DFT results

| Crystal | Space group | Case | Functional | Volume [Å³/atom] | observed |
|---|---|---|---|---|---|
| TaW3Se8 | Pmm2 | +1.5% biaxial strain in the (010) plane | GFN1-xTB (tight binding) | 19 | - |
| CdO6Zn5 | Cm | +1.6% biaxial strain parallel to (100) | AM05 | 13 | - |
| GaInPSb | C2/m | - | DFT-PBEsol | 21 | - |
| PPd3 | Pnma | uniaxial strain ε = +0.8% along [010] | PET-OMAD-S (machine-learned potential) | 14 | unstrained PPd3 (Pnma): volume 14.35 Å³/atom (diffraction) |